We ran QSGW with the vertex on rock-salt SrO [Fm-3m] (on the r2SCAN structure) and found that its calculated smallest direct band-gap energy E_g,dir is 6.63 eV. Experiment gives it a smallest direct gap of 5.79 eV (NaCl type, single crystal, 2 K, direct gap at X point).
When monoclinic TiS3 [P21/m] is calculated with r2SCAN meta-GGA, the calculated smallest direct band-gap energy E_g,dir is 0.50 eV. When it is measured, the band gap is 0.9 eV (77 K, photocurrent spectroscopy).
We ran G0W0 from r2SCAN, plus r2SCAN's shift by spin-orbit coupling on monoclinic In2BaO4 [P21/c] (geometry optimized with r2SCAN) and found that its calculated smallest direct band-gap energy E_g,dir is 3.09 eV. Experimentally, In2BaO4 (P21/c) has a band gap of 2.8 eV (monoclinic, powder, diffuse reflectance).
We ran DFT-LDA on monoclinic CdP4 [P21/c] and found that its calculated smallest direct band-gap energy E_g,dir is 0.24 eV. In experiments on it, the band gap is 0.91 eV.
When fluorite EuF2 is calculated with B3LYP, the calculated smallest direct band-gap energy E_g,dir is 2.61 eV.
We ran HSE06+D3 on Li2WO4 [R-3] and found that its calculated smallest direct band-gap energy E_g,dir is 6.93 eV.
When chalcopyrite-type ZnSiP2 is calculated with PBE0, the calculated smallest direct band-gap energy E_g,dir is 2.67 eV. As measured, ZnSiP2 (I-42d) has a smallest direct gap of 3.03 eV (80 K, thermoreflection).
When monoclinic WNiO4 is calculated with MS2, the calculated smallest direct band-gap energy E_g,dir is 2.32 eV. When WNiO4 (P2/c) is measured, the smallest direct gap is 3.0 eV (nanostructure, UV-Vis-NIR absorbance).
When orthorhombic BaV2O8Se [Pnma] (geometry optimized with r2SCAN) is calculated with an optimally tuned hybrid with spin-orbit coupling, the calculated smallest direct band-gap energy E_g,dir is 4.14 eV. In experiments on BaV2O8Se (Pnma), the band gap is 2.13 eV (powder, UV-vis diffuse reflectance).
When stannite-type SnCoCu2S4 (geometry optimized with r2SCAN) is calculated with CAM-B3LYP, the calculated smallest direct band-gap energy E_g,dir is 4.26 eV.
When skutterudite CoSb3 is calculated with HSE06+D3, the calculated smallest direct band-gap energy E_g,dir is 0.97 eV. As measured, CoSb3 (Im-3) has a band gap of 0.03 eV (skutterudite, ultraviolet photoemission spectroscopy).
We ran r2SCAN0 on orthorhombic ZnErCsSe3 [Cmcm] (remark: 4f levels left out) and found that its calculated smallest direct band-gap energy E_g,dir is 4.13 eV. Experimentally, it has an optical gap of 2.56 eV (for the face normal to the 10.9 Å axis, at an unstated temperature, by optical absorption, on a single crystal).
We ran HSE06 hybrid DFT on monoclinic WMnO4 [P2/c] (based on the r²SCAN + U crystal structure) and found that its calculated smallest direct band-gap energy E_g,dir is 3.47 eV.
When Rb2AgVS4 [Fddd] is calculated with r2SCAN+D4, the calculated smallest direct band-gap energy E_g,dir is 1.70 eV.
We ran r2SCANh on orthorhombic InSmBa2Te5 [Cmc21] (geometry: r2SCAN-rVV10) (remark: 4f levels left out) and found that its calculated smallest direct band-gap energy E_g,dir is 1.48 eV.
We ran HSEsol on B2 AuCs and found that its calculated smallest direct band-gap energy E_g,dir is 1.67 eV.